Task: estimate the r2SCAN meta-GGA result for lithium niobate-type magnesium titanium trioxide (+2% uniaxial strain along [11-20]) (remark: without LO-TO splitting).
Answer: top optical phonon 790 cm-1
In the lab, unstrained MgTiO3 (R-3) shows a highest zone-centre phonon of 714 cm⁻¹ (powder, 293 K, Raman spectroscopy).

Task: estimate the rVV10 result for Al4TeSeS2 (space group R3m).
Answer: lowest optical phonon at the zone centre (negative if imaginary) 21.71 cm⁻¹

Q: What does r2SCAN meta-GGA give for HfTi<sub>2</sub>AlB (space group P4/mmm, tetragonal)?
A: The density is 6.270 g/cm³, the mean distance to the nearest neighbour is 2.342 Å, the lattice constant a is 4.289 Å, the lattice constant c is 4.492 Å and the mean distance from the Al site to its 12 nearest neighbours is 3.081 Å.

Q: What does r2SCAN meta-GGA give for Sc<sub>2</sub>TiGaC (space group P4/mmm, tetragonal)?
A: The volume is 16.5 Å³/atom.

Task: estimate the r2SCAN meta-GGA result for SrMgPdGe<sub>2</sub> (space group I-4m2, tetragonal).
Answer: resistivity times mean free path, ρλ (along c) 21.05 10⁻¹⁶ Ω m²

Q: What does GGA-PBEsol give for Cs<sub>2</sub>Hg<sub>3</sub>Ti<sub>2</sub>S<sub>8</sub> (space group P-1, triclinic)?
A: The mean electron mass is 1.41 m_e.

Q: What does GGA-PBEsol give for KAcSeTe (space group R3m)?
A: The mean electron mass is 0.51 m_e.

Task: estimate the HSE06 hybrid DFT result for TaRhCoZn (space group I-4m2, tetragonal).
Answer: calculated band gap 0.00 eV

Q: What does HSE06 hybrid DFT give for Y<sub>2</sub>SbO<sub>2</sub> (space group I4/mmm, tetragonal)?
A: The density of states within about 0.2 eV of the Fermi level is 0.111 states/eV per atom.

Q: What does MACE-MPA-0 (machine-learned potential) give for SrRhGa (space group P4/nmm, tetragonal) (+0.75% biaxial strain in the (001) plane) (remark: without LO-TO splitting)?
A: The top optical phonon is 206 cm-1.

Task: estimate the GGA-PBEsol result for RhCu (space group Amm2, orthorhombic).
Answer: bulk modulus 222 GPa

Q: What does HSE06 hybrid DFT give for Cd3TiRh4 (space group P4/mmm)?
A: The volume is 15.7 Å³/atom.